Calculated properties

1. Li8Sb2O8(O2) (Pc): r2SCAN crystallographic density Dx 4.16 g/cm^3, energy above the convex hull of competing phases 20 meV per atom, cohesive energy 4.22 eV/atom
2. Rb2MgSnSe4 (I-42m, no. 121): r2SCAN+rVV10 formation energy per atom -1.2 eV/atom
3. Na2HgO2 (I4/mmm, no. 139): r2SCANh computed Eg^dir 2.89 eV, crystallographic density Dx 6.10 g/cm^3, energy above the convex hull of competing phases -142 meV per atom
4. caesium hexafluorohafnate (Cs2HfF6) (P-3m1, no. 164): PBE magnetic moment per atom 0.0 μB per atom
5. CuCr4VS8 (Cm, no. 8): r2SCAN max. atomic moment 2.72 Bohr magnetons, Js 0.00 T, energy advantage of parallel spin alignment over the best alternative arrangement -11.7 meV per magnetic atom
6. RbNiO2 (Pna21, no. 33): r2SCAN+U formation energy per atom -1.2 eV/atom
7. Fe2ScVO6 (R3, no. 146), start: HSE06: DFT (HSE06) HSE06 starting-point band gap for G0W0 1.99 eV
8. dipotassium hexaiodorhenate (K2ReI6) (Fm-3m, no. 225): r2SCAN+rVV10 magnetic moment per atom 0.0 μB per atom
9. LiEuAs (Pnma, no. 62): r2SCAN formation energy per atom -1.2 eV/atom
10. KLaTc2O6 (P63/mmc, no. 194): r2SCAN magnetic moment per atom 0.0 μB per atom
11. TiVNi2Ga2 (P63/mmc, no. 194): PBE formation energy per atom -0.4 eV/atom
12. CuCdFe4O8 (Cm, no. 8): r2SCAN+U formation energy per atom -1.5 eV/atom
13. Sr2FeO4 (Cmce, no. 64), double counting: following, kelvin: 600: PBEsol+DMFT at 600 K, paramagnetic paramagnetic DFT+DMFT gap 0.0 eV, largest persistent on-site moment along one axis in the paramagnetic DMFT solution 3.8 Bohr magnetons, highest DMFT-calculated instantaneous local moment along the quantization axis 3.92 Bohr magnetons
14. HT-CuCN (R3m): r2SCAN, static, by perturbation theory static powder SHG coefficient 6.35 pm/V, maximum static SHG coefficient for parallel polarizations 13.40 pm/V
15. HfSiS (P4/nmm, no. 129): r2SCAN mean atomic volume 17 Å³/atom; vs observed: volume = 16.52 Å³/atom (diffraction)
16. Cs2RbYF6 (C2/c): r2SCAN formation energy per atom -3.5 eV/atom